formula & symmetry & case & functional & remark & result & measured \\
\hline
TiVSi & R3m & at 3 GPa & PET-OMat-S (machine-learned potential) & - & average volume per atom 15.4 Å³ per atom & - \\
Y2O2Se & P-3m1 & +2% uniaxial strain along [0001] & LAK & - & average volume per atom 18.0 Å³ per atom & - \\
GaAlAsN & I2$_1$2$_1$2$_1$, #24 & - & PET-OMat-S (machine-learned potential) & - & bulk elastic modulus 101 GPa & - \\
GaN & P-6m2 & - & vdW-DF-cx & - & calculated bandgap 0.00 eV & GaN (wurtzite, P63mc): band gap 3.5 eV \\
AuNa$_5$O$_2$S & P4/mmm, #123 & (001) plane strained biaxially by -1.6% & DFT (PBE) & - & relative change in the (001) interplanar spacing 0.773 % & - \\
VTi$_4$C$_5$ & R$\bar{3}$m, #166 & - & PET-OMAD-S (machine-learned potential) & - & heat of formation -0.86 eV/atom & - \\
AlGa$_5$N$_6$ & R3, #146 & under uniaxial strain of +1% in the [0001] direction & DFT-LDA & - & hole effective mass (harmonic mean over directions) 0.519 m0 & - \\
sphalerite (zinc sulfide) & - & - & SevenNet-l3i5 (machine-learned potential) & without LO-TO splitting & maximum zone-center phonon frequency (no LO-TO splitting) 249 1/cm & highest zone-centre phonon 277.5 cm⁻¹ (16 K, Raman scattering) \\
TaBiBa$_2$O$_6$ & Pmm2, #25 & - & DFT (PBEsol) & - & electron band mass 1.21 m0 & - \\
KMo2O4 & Fd-3m & - & DFT (PBE) & not the ground state & magnetic moment 0.67 μB/atom & - \\
wurtzite InAs & P63mc & at 2 GPa & DFT (PBE) & - & calculated bandgap 0.00 eV & InAs (wurtzite, P63mc): band gap 0.48 eV (nanostructure, 10 K, polarized photocurrent spectroscopy) \\
cubic calcium fluoride & - & under uniaxial strain of +1.5% in the [110] direction & PBE+D3(BJ) & - & E(ε) − E(0) 0.773 meV/atom; uniaxial tensile stress (negative in compression) 1.348 GPa & - \\
GeSi$_3$O$_8$ & C2, #5 & (001) plane strained biaxially by +0.8% & DFT (PBEsol) & - & calculated minimum direct band gap 4.749 eV & - \\
Ni$_2$Hf$_2$GeSi$_3$ & Pm, #6 & - & SevenNet-l3i5 (machine-learned potential) & doubtful: it relaxed to a cell whose proportions differ from the given one's by over 8%; without LO-TO splitting & maximum zone-center phonon frequency (no LO-TO splitting) 375 1/cm & - \\
InTe (indium monotelluride) & - & isolated sheet & PBE+D4 & - & calculated minimum direct band gap 1.381 eV & - \\
Ag$_3$InO$_2$ & Cmme, #67 & - & DFT-LDA & - & average volume per atom 17.1 Å³ per atom & - \\